Calculated properties

ordered W$_{0.5}$Mo$_{0.5}$N (Pmm2), under biaxial strain of -3% in the (100) plane / optB86b-vdW (remark: doubtful: the k-mesh, or the interpolation on it, may be too coarse) / mean density of states in a window of roughly ±0.2 eV centred on E$_{F}$ 0.517 states/eV per atom
La$_{2}$Au$_{4}$AgGa (R$\bar{3}$m) / MACE-MPA-0 (machine-learned potential) / volume 23.0 Å³/atom
CaCd$_{2}$P$_{2}$ (P$\bar{3}$m1), pressurized to 1.5 GPa / PBE / calculated minimum direct band gap 0.895 eV; vs expt.: CaCd2P2 (P-3m1) at ambient pressure: band gap = 1.58 eV (powder, photoluminescence)
Sr$_{2}$RuFeO$_{6}$ (P4/mmm) / revPBE+U / calculated E$_{gap}$ 0.00 eV
SnPb2SeTe2 (P-3m1) / PET-OMat-S (machine-learned potential) (remark: without LO-TO splitting) / ω$_{max}$(Γ) 134 1/cm
LaYV$_{8}$B$_{2}$ (P6/mmm) / PBE / largest on-site spin moment 0.000 Bohr magnetons
ordered Cd$_{0.2}$Mg$_{0.8}$S$_{0.6}$Se$_{0.4}$ (R3m) / PET-MAD-S 1.6 (machine-learned potential) / elastic stiffness coefficient c$_{44}$ 15.75 GPa / ν (Hill average) 0.346 / speed of sound (longitudinal, polycrystalline) 5.009 km s⁻¹ / shear sound speed (polycrystalline) 2.431 km s⁻¹ / elastic-constant Debye temperature T$_{D}$ 279.4 K
AgCu (P4/mmm), +3% uniaxial deformation along [001] / r2SCAN / mean density of states in a window of roughly ±0.2 eV centred on E$_{F}$ 0.265 states/eV per atom / mean carrier speed at the Fermi energy 10.66 10⁵ m/s
ordered Sn$_{0.25}$Si$_{0.75}$C (P$\bar{4}$3m), -2.4% uniaxial deformation along [111] / r2SCAN (remark: without LO-TO splitting) / ω$_{max}$(Γ) 825 1/cm
rutile tin dioxide (P4$_{2}$/mnm), under biaxial strain of +1% in the (001) plane / LDA (VWN) / calculated minimum direct band gap 0.423 eV; vs expt.: unstrained SnO2 (rutile, P42/mnm): band gap = 3.8 eV (powder, UV-vis-NIR diffuse reflectance)
PdCs2Br6 (Fm-3m, No. 225), using the Cs2PdI6 cell parameters / PBEsol / lowest ω$_{opt}$(Γ) (< 0 if imaginary) 22.61 1/cm
SnReSe4 (P-3m1) / r²SCAN+rVV10 / net magnetic moment μ 0.42 Bohr magnetons per atom
InGaS2 (P-6m2) / LDA / conduction-band effective mass 0.15 m_e
FeBiSb (P21/c) / PBE / volume 22.3 Å³/atom
ordered Hg$_{0.5}$Zn$_{0.5}$S (P2) / PBEsol / volume 19.8 Å³/atom
α-germanium nitride, pressurized to 8 GPa / PET-MAD-S 1.6 (machine-learned potential) / volume 11.9 Å³/atom
Li$_{4}$Mg (C2/m), under biaxial strain of +3% in the (001) plane / MACE-MPA-0 (machine-learned potential) / E$_{strained}$ − E$_{unstrained}$ 5.163 meV per atom / mean in-plane stress (negative in compression) 1.289 GPa
Bi$_{3}$Sb (Cm) / PBE / lattice constant a 8.408 Å / lattice parameter b 4.529 Å / cell length c 7.848 Å / crystal density 8.741 g/cc / average nearest-neighbor distance 3.047 Å / lattice parameter β (conventional cell) 107.9 degrees
L12 LaPd3 (Pm-3m) / PBE (remark: without LO-TO splitting) / ω$_{max}$(Γ) 147 1/cm
Al2SnO5 (Cmcm) / MACE-MPA-0 (machine-learned potential) / formation enthalpy -2.60 eV/atom
Ba$_{5}$MoMn$_{4}$O$_{15}$ (Cmmm) / PBE+U / net magnetic moment μ 0.56 Bohr magnetons per atom
Co$_{4}$AgCu$_{3}$ (I4/mmm), +0.8% uniaxial deformation along [001] / EAM (force field) / volume 12.3 Å³/atom
ordered PbGe$_{0.75}$Sn$_{0.25}$ (Pmm2) / LAK / formation enthalpy 0.15 eV/atom
AgCrP$_{2}$Se$_{6}$, isolated sheet, uniaxial ΔL/L$_{0}$ = +2.4% along the in-plane direction orthogonal to a shortest lattice vector / LDA / largest on-site spin moment 3.192 Bohr magnetons